Computed values

Calculations on NbN [I4$_{1}$md] with HSE06@PBE yield a computed VBM–CBM gap of 0.9 eV. When NbN (δ, cubic, Fm-3m) is measured, the band gap is 0 eV (a metal, no gap).
With LDA, we obtain for a sheet of ε-GaSe (2 monolayers) a computed VBM–CBM gap of 1.5 eV. Experiment gives GaSe (two tetralayers, P-6m2) a band gap of 3.0 eV (few layers, film, 2 layers, 77 K, STS).
Calculations on zinc-blende HgSe [F-43m] with r2SCAN+rVV10 yield a computed VBM–CBM gap of 0.0 eV. In experiments on it, the band gap is 0.0 eV (zero-gap material).
With PBE+D3(BJ), we obtain for a sheet of W2NbS4Se2 [Cm] (2 layers) a computed VBM–CBM gap of 0.0 eV.
Calculations on the (111) face of W$_{3}$Ag [Pm-3m] (t$_{film}$ = 6.9 Å) with BLYP yield a computed VBM–CBM gap of 0.0 eV.
With PBE, we obtain for the (110) face of zinc-blende CdS [F-43m] (t$_{film}$ = 16.5 Å) a computed VBM–CBM gap of 1.3 eV. Measurements on bulk CdS (sphalerite, F-43m) find a band gap of 2.42 eV (298 K).
Calculations on the (10-11) face of BaGe$_{3}$ [P6$_{3}$/mmc] (t$_{film}$ = 7.7 Å) with PBEsol yield a computed VBM–CBM gap of 0.0 eV. As measured, bulk BaGe3 (P63/mmc) has a band gap of 0 eV (a metal, no gap).
With PBEsol, we obtain for LaYNb$_{2}$O$_{8}$ [C2] a computed VBM–CBM gap of 3.5 eV.
Calculations on a (0001) film of Ti3In (about 7 Å thick) with PBEsol yield a computed VBM–CBM gap of 0.0 eV.
Calculations on the (10-10) face of alpha-NaS (t$_{film}$ = 4.4 Å) with PBE yield a computed VBM–CBM gap of 1.1 eV.
Calculations on cubic TiS2 [Fd-3m] with HSE06 yield a computed VBM–CBM gap of 0.3 eV. In the lab, TiS2 (CdI2 type, P-3m1) shows a band gap of 0.3 eV (single crystal).
With r²SCAN, we obtain for a (11-20) film of YB$_{2}$ (~12 Å thick) a computed VBM–CBM gap of 0.0 eV.
With HSE06@PBE, we obtain for the (001) face of YNbO$_{4}$ [P2/c] (t$_{film}$ = 10.5 Å) a computed VBM–CBM gap of 5.6 eV. Experimentally, bulk YNbO4 (monoclinic fergusonite, C2/c) has a band gap of 4.55 eV (powder, UV-vis diffuse reflectance).
Calculations on ordered Hf$_{0.5}$Zr$_{0.5}$O$_{2}$ [I4$_{1}$/a] with BLYP yield a computed VBM–CBM gap of 4.2 eV.
Calculations on the (110) face of LiTiO$_{2}$ [P4/mmm] (t$_{film}$ = 4.2 Å) with PBE yield a computed VBM–CBM gap of 0.0 eV.
With r2SCAN+D3(BJ), we obtain for GeSiN$_{2}$O [P2$_{1}$] a computed VBM–CBM gap of 4.2 eV.